First-principles data

Compound & Space group & System & lab value & Functional & Remark & Result \\
\hline
ordered Mg$_{0.5}$Zn$_{0.5}$In$_{2}$O$_{4}$ & R3m & Cd atom occupying an In lattice site (Cd$_\text{In}$) (4-fold site), 12.5% Cd doping & - & HSE06 hybrid DFT & - & calculated largest E$_{g}$ near the Fermi energy 2.377 eV; calculated highest occupied to lowest unoccupied eigenvalue gap 0.304 eV; net spin magnetic moment per cell 1 μB; largest local spin magnetic moment μ$_{spin}$ 0.244 μB \\
RbGdO$_{2}$ & R-3m & S atom occupying an O lattice site (S$_\text{O}$), 1 in every 14 substituted & - & r2SCAN meta-GGA & - & calculated largest E$_{g}$ near the Fermi energy 3.430 eV; calculated highest occupied to lowest unoccupied eigenvalue gap 3.430 eV \\
CuInTe2 & I-42d & Ti substituting for Cu, 1 in 8 & undoped CuInTe2 (I-42d): band gap = 0.95 eV & r2SCANh & doubtful: the moment doesn't fit the electron count, so bands are partly filled on this k-mesh & calculated largest E$_{g}$ near the Fermi energy 0.731 eV; calculated highest occupied to lowest unoccupied eigenvalue gap 0.000 eV; net spin magnetic moment per cell 2 μB; largest local spin magnetic moment μ$_{spin}$ 1.523 μB \\
ordered Ba$_{0.5}$Sr$_{0.5}$SeO$_{3}$ & R-3 & neutral O interstitial (O$_\text{i}$), cell size N$_{atoms}$ = 30 & - & HSE06 hybrid DFT & - & calculated largest E$_{g}$ near the Fermi energy 5.335 eV; calculated highest occupied to lowest unoccupied eigenvalue gap 5.335 eV \\
Ni$_{3}$Se$_{4}$O$_{10}$Cl$_{2}$ & C2/m & neutral vacancy on the Ni sublattice (V$_\text{Ni}$) (site 2 of 2), cell size N$_{atoms}$ = 38 & - & r2SCANh & not the ground state & calculated largest E$_{g}$ near the Fermi energy 2.161 eV; calculated highest occupied to lowest unoccupied eigenvalue gap 0.826 eV; net spin magnetic moment per cell 8 μB; largest local spin magnetic moment μ$_{spin}$ 1.722 μB \\
Ba$_{3}$Sc$_{2}$WO$_{9}$ & P-3m1 & neutral Sc interstitial (Sc$_\text{i}$), cell size N$_{atoms}$ = 30 & - & HSE06 hybrid DFT & - & calculated largest E$_{g}$ near the Fermi energy 2.454 eV; calculated highest occupied to lowest unoccupied eigenvalue gap 0.000 eV \\
wurtzite aluminum arsenide & P6$_{3}$mc & neutral Li at an interstitial site (Li$_\text{i}$), cell size N$_{atoms}$ = 48 & undoped AlAs (cubic, F-43m): band gap = 2.16 eV (indirect) & r2SCAN meta-GGA & - & calculated largest E$_{g}$ near the Fermi energy 2.096 eV; calculated highest occupied to lowest unoccupied eigenvalue gap 0.000 eV \\
ordered GaP$_{0.875}$As$_{0.125}$ & P3m1 & - & - & sX-LDA & - & calculated largest E$_{g}$ near the Fermi energy 1.504 eV; calculated highest occupied to lowest unoccupied eigenvalue gap 1.504 eV \\
pyrochlore gadolinium stannate & - & - & band gap = 4.9 eV (experimental value quoted from Pei et al.) & rev-vdW-DF2+U+SOC & - & calculated largest E$_{g}$ near the Fermi energy 2.917 eV; calculated highest occupied to lowest unoccupied eigenvalue gap 2.917 eV \\
lisiguangite (CuPtBiS$_{3}$) & - & - & - & HSE06 hybrid DFT & - & calculated largest E$_{g}$ near the Fermi energy 1.431 eV; calculated highest occupied to lowest unoccupied eigenvalue gap 1.431 eV \\
MgB2GeO6 & R-3 & - & - & HSE06 hybrid DFT & - & calculated largest E$_{g}$ near the Fermi energy 6.661 eV; calculated highest occupied to lowest unoccupied eigenvalue gap 6.661 eV \\
ordered In$_{0.875}$Ga$_{0.125}$Se$_{0.875}$S$_{0.125}$ & Pm & neutral vacancy on the Se sublattice (V$_\text{Se}$) (site 2 of 7), cell size N$_{atoms}$ = 32 & - & HSE06+D3(BJ) & - & calculated largest E$_{g}$ near the Fermi energy 0.855 eV; calculated highest occupied to lowest unoccupied eigenvalue gap 0.855 eV \\
Cd$_{3}$Se$_{2}$Te & Fdd2 & As atom occupying a Se lattice site (As$_\text{Se}$) (site 2 of 3), 1 in every 8 substituted & - & r2SCAN meta-GGA & - & calculated largest E$_{g}$ near the Fermi energy 0.808 eV; calculated highest occupied to lowest unoccupied eigenvalue gap 0.000 eV \\
GaAl$_{5}$P$_{5}$As & P3m1 & Zn atom occupying an Al lattice site (Zn$_\text{Al}$) (site 4 of 5), 1 in every 20 substituted & - & r2SCAN meta-GGA & - & calculated largest E$_{g}$ near the Fermi energy 1.603 eV; calculated highest occupied to lowest unoccupied eigenvalue gap 0.000 eV \\
Sr$_{2}$AsCl & R-3m & neutral Li at an interstitial site (Li$_\text{i}$), cell size N$_{atoms}$ = 28 & - & r2SCAN+rVV10 & - & calculated largest E$_{g}$ near the Fermi energy 1.556 eV; calculated highest occupied to lowest unoccupied eigenvalue gap 0.000 eV \\
BaBePH & P3m1 & - & - & GGA-PBEsol & - & calculated largest E$_{g}$ near the Fermi energy 1.389 eV; calculated highest occupied to lowest unoccupied eigenvalue gap 1.389 eV \\
NaMgLaTeO$_{6}$ & P2$_{1}$/m & Li atom occupying a Na lattice site (Li$_\text{Na}$), 1 in every 4 substituted & - & DD-r2SCANH & - & calculated largest E$_{g}$ near the Fermi energy 5.793 eV; calculated highest occupied to lowest unoccupied eigenvalue gap 5.793 eV \\
calcium tungstate & I4$_{1}$/a & Sc atom occupying a W lattice site (Sc$_\text{W}$), 1 in every 8 substituted & - & HSE06 hybrid DFT & - & calculated largest E$_{g}$ near the Fermi energy 3.095 eV; calculated highest occupied to lowest unoccupied eigenvalue gap 1.136 eV; net spin magnetic moment per cell 3 μB; largest local spin magnetic moment μ$_{spin}$ 0.653 μB \\
silver(III) oxide & Fdd2 & Bi atom occupying an Ag lattice site (Bi$_\text{Ag}$), 1 in every 12 substituted & - & r2SCAN+rVV10 & - & calculated largest E$_{g}$ near the Fermi energy 0.356 eV; calculated highest occupied to lowest unoccupied eigenvalue gap 0.000 eV \\
rhombohedral aluminum carbide & - & S atom occupying a C lattice site (S$_\text{C}$) (6-fold site), 1 in every 21 substituted & undoped Al4C3 (R-3m): band gap = 2.3 eV (single crystal, optical absorption) & HSE06 hybrid DFT & - & calculated largest E$_{g}$ near the Fermi energy 1.667 eV; calculated highest occupied to lowest unoccupied eigenvalue gap 0.000 eV \\
ordered Ga$_{0.75}$Al$_{0.25}$P & P3m1 & - & - & HSE06 hybrid DFT & - & calculated largest E$_{g}$ near the Fermi energy 2.140 eV; calculated highest occupied to lowest unoccupied eigenvalue gap 2.140 eV \\
B1 aluminum nitride & - & Fe atom occupying an Al lattice site (Fe$_\text{Al}$), 1 in every 16 substituted & undoped AlN (hexagonal): band gap = 6.2 eV (300 K, direct) & HSE06 hybrid DFT & doubtful: the run may have ended in a false, metastable or unconverged electronic or spin state & calculated largest E$_{g}$ near the Fermi energy 1.645 eV; calculated highest occupied to lowest unoccupied eigenvalue gap 1.625 eV; net spin magnetic moment per cell 1 μB; largest local spin magnetic moment μ$_{spin}$ 1.023 μB \\
Na2UO4 & Pbam & Mg substituting for Na, 1 in 8 & - & r2SCAN meta-GGA & - & calculated largest E$_{g}$ near the Fermi energy 1.871 eV; calculated highest occupied to lowest unoccupied eigenvalue gap 0.000 eV \\
ordered In$_{0.125}$Ga$_{0.875}$P$_{0.25}$As$_{0.75}$ & Cmm2 & neutral In-on-Ga antisite defect (In$_\text{Ga}$) (site 1 of 5), cell size N$_{atoms}$ = 32 & - & HSE06 hybrid DFT & - & calculated largest E$_{g}$ near the Fermi energy 1.465 eV; calculated highest occupied to lowest unoccupied eigenvalue gap 1.465 eV \\
Ge3Si5 & I-42m & As substituting for Ge (site 1 of 2), 1 in 24 & - & HSE06 hybrid DFT & - & calculated largest E$_{g}$ near the Fermi energy 1.004 eV; calculated highest occupied to lowest unoccupied eigenvalue gap 0.000 eV \\
SnGe$_{2}$STe$_{2}$ & Pm & - & - & r2SCAN meta-GGA & - & calculated largest E$_{g}$ near the Fermi energy 0.893 eV; calculated highest occupied to lowest unoccupied eigenvalue gap 0.893 eV \\
GaAl$_{4}$NAs$_{4}$ & Cm & - & - & r2SCAN meta-GGA & - & calculated largest E$_{g}$ near the Fermi energy 0.969 eV; calculated highest occupied to lowest unoccupied eigenvalue gap 0.969 eV \\
CoTeMoO$_{6}$ & - & two-dimensional structure & - & HISS & - & calculated largest E$_{g}$ near the Fermi energy 4.375 eV; calculated highest occupied to lowest unoccupied eigenvalue gap 4.375 eV; largest local spin magnetic moment μ$_{spin}$ 2.728 μB \\
HgZnSSe & Pm & neutral Se-on-S antisite (next to 1 Hg and 3 Zn), 32-atom cell & - & HSE06 hybrid DFT & - & calculated largest E$_{g}$ near the Fermi energy 1.007 eV; calculated highest occupied to lowest unoccupied eigenvalue gap 1.007 eV \\
Ca$_{6}$TiO$_{8}$ & Fm-3m & neutral Cu at an interstitial site (Cu$_\text{i}$), cell size N$_{atoms}$ = 30 & - & HSE06 hybrid DFT & doubtful: a missing or small moment may come from starting with too little spin, or none & calculated largest E$_{g}$ near the Fermi energy 2.930 eV; calculated highest occupied to lowest unoccupied eigenvalue gap 0.000 eV; net spin magnetic moment per cell 0.000 μB; largest local spin magnetic moment μ$_{spin}$ 0.000 μB \\
potassium hydrosulfide & Pmc2$_{1}$ & Se atom occupying a S lattice site (Se$_\text{S}$) (site 2 of 2), 1 in every 8 substituted & - & optB88-vdW & - & calculated largest E$_{g}$ near the Fermi energy 2.835 eV; calculated highest occupied to lowest unoccupied eigenvalue gap 2.835 eV \\
Li2ZnGeS4 & Pc & bismuth incorporated on the germanium sublattice, 1 out of 4 & undoped Li2ZnGeS4 (β, monoclinic, Pc): band gap = 3.49 eV & HSE06 hybrid DFT & - & calculated largest E$_{g}$ near the Fermi energy 1.760 eV; calculated highest occupied to lowest unoccupied eigenvalue gap 0.917 eV; net spin magnetic moment per cell 1 μB; largest local spin magnetic moment μ$_{spin}$ 0.180 μB \\